Calculated properties

When ordered InSe$_{0.125}$S$_{0.875}$ (No. 8) is calculated with PET-MAD-S 1.6 (machine-learned potential), the bulk elastic modulus is 31 GPa.
We ran GGA-PBE on N$_{O}$ in copper calcium oxide Cu$_2$CaO$_2$ (No. 141) (25% N) and found that its c lattice constant is 9.695 Å, its mean dopant–neighbour distance over the 2 closest atoms is 1.832 Å and its relative change in mean atomic volume is -0.527 %.
We ran SCAN on Vac$_{Mo}$[0] in gamma-molybdenum monocarbide (36-atom cell) and found that its density of states within about 0.4 eV of the Fermi energy is 0.283 states/eV per atom.
We ran r2SCAN meta-GGA on copper (Cu) (No. 225) and found that its density of states within about 0.4 eV of the Fermi energy is 0.316 states/eV per atom.
We ran GGA-PBEsol on defect chalcopyrite HgGa2Se4 (I-4) and found that its a is 5.728 Å and its c lattice constant is 10.81 Å. In experiments on it, a = 5.715, c = 10.78 Å (defect chalcopyrite, 298 K).
When a (001)-oriented surface of ZnPt intermetallic (No. 198) (4.9 Å film) is calculated with GGA-PBE, the workfunction is 4.85 eV.
We ran PBEsol+D3 on S$_{As}$ in GaAlPAs (No. 156) (1 in 9) and found that its calculated width of the largest electronic gap close to E$_F$ is 1.209 eV and its calculated energy gap between occupied and unoccupied states is 0.000 eV.
We ran r2SCAN meta-GGA on a neutral Ta vacancy in ZrTa2C3 (P-3m1) (24-atom cell) and found that its density of states within about 0.4 eV of the Fermi energy is 0.228 states/eV per atom.
We ran SevenNet-0 (machine-learned potential) on Ag$_2$NiSn intermetallic (No. 129) (remark: doubtful: it relaxed to a cell whose proportions differ from the given one's by over 8%) and found that its mean atomic volume is 17.2 Å³/atom.
When an isolated sheet of tin zinc selenide SnZnSe$_2$ (No. 160) (2 layers) is calculated with DFT-LDA (remark: doubtful), the VBM depth below vacuum is 6.37 eV.
We ran GGA-PBEsol on a (010)-oriented surface of IrPtGeSi (No. 11) (3.6 Å film) and found that its surface energy σ is 1.40 J m-2.
We ran PBE+D3(BJ) on Cu$_{i}$[0] in ordered W$_{0.5}$Mo$_{0.5}$S$_2$ (No. 187) (24-atom cell) and found that its max. displacement of host atoms is 0.213 Å.
When the gallium aluminum phosphide Ga$_5$AlP$_6$ (No. 8) is calculated with PBEsol+D3 (remark: doubtful: it includes the strain energy of another functional's geometry), the ΔH$_f$ is -0.41 eV atom⁻¹.
When a (100)-oriented surface of lithium magnesium zirconium oxide Li$_2$MgZrO$_4$ (No. 119) (6.3 Å film) is calculated with r2SCAN meta-GGA, the EA is 1.88 eV.
We ran PBE+D3(BJ) on a (11$\bar{2}$0)-oriented surface of Hg$_2$Zn$_3$S$_4$Se (No. 160) (7.9 Å film) and found that its EA is 4.26 eV.
We ran GGA-PBEsol on the magnesium cadmium zinc oxide Mg$_3$CdZn$_4$O$_8$ (No. 166) and found that its ρ is 5.917 g/cm^3, its average nearest-neighbor distance is 2.128 Å, its a is 6.128 Å, its c lattice constant is 14.88 Å, its average bond length from Mg to its 6 closest atoms is 2.143 Å and its average bond length from Cd to its 6 closest atoms is 2.241 Å.
We ran GGA-PBE on a (010)-oriented surface of VW intermetallic (No. 65) (4.4 Å film) and found that its workfunction is 4.64 eV.
When a (100)-oriented surface of ordered Mg$_{0.2}$Zn$_{0.8}$O (No. 12) (13.0 Å film) is calculated with DFT-LDA, the EA is 5.00 eV. As measured, Mg0.2Zn0.8O (P63mc) has an electron affinity of 3.7 eV (film, UPS and UV-vis Tauc gap).
When Vac$_{B}$[0] in AlB2-type manganese diboride (No. 191) (24-atom cell, B-rich) is calculated with MACE-MPA-0 (machine-learned potential), the formation energy is 0.14 eV.
We ran r2SCAN+rVV10 on a slab model of the (001) surface of AuNiSn intermetallic (about 12 Å thick, with Pb for the outermost Sn) and found that its workfunction is 4.21 eV.
We ran revTPSS on AlInSb2 (P-4m2) and found that its calculated E$_{gap}$ is 0.89 eV.
We ran PET-OMat-S (machine-learned potential) on ordered Na$_{0.5}$Li$_{0.5}$Ga$_4$ (No. 12) (remark: without LO-TO splitting) and found that its top zone-centre optical mode is 237 1/cm.
We ran PBE+D4 on a (100)-oriented surface of barium aluminum telluride BaAl$_2$Te$_4$ (No. 97) (12.7 Å film) and found that its VBM depth below vacuum is 5.38 eV.
We ran GGA-PBE on Vac$_{Sn}$[0] (site 2 of 2) in tin(IV) nitride (Sn$_3$N$_4$) (No. 159) (28-atom cell) (remark: doubtful: the moment doesn't fit the electron count, so bands are partly filled on this k-mesh) and found that its cell spin magnetic moment is 2.51 μB and its maximum site-projected spin moment is 0.502 μB.